Calculated properties

With HSEsol, we obtain for stannic sulfide [Fd-3m, No. 227] (uniaxially strained by +2% along [110]) a calculated lowest direct band-gap energy E_dir of 2.006 eV. Experimentally, unstrained SnS2 (P-3m1) has a smallest direct gap of 2.88 eV (optical measurement).
With HSE06@PBE, we obtain for a two-dimensional (2D) nanosheet of Hf3Se5Te (uniaxial ε = -1.6% along the shortest lattice translation) a calculated lowest direct band-gap energy E_dir of 2.037 eV.
Calculations on ScSnSe2I [I-4m2, No. 119] (uniaxially strained by +2% along [001]) with DFT (PBE) yield a calculated lowest direct band-gap energy E_dir of 0.725 eV.
Calculations on La2ScAlO6 [P4/mmm, No. 123] (at 3 GPa) with DFT (PBEsol) yield a calculated lowest direct band-gap energy E_dir of 2.854 eV.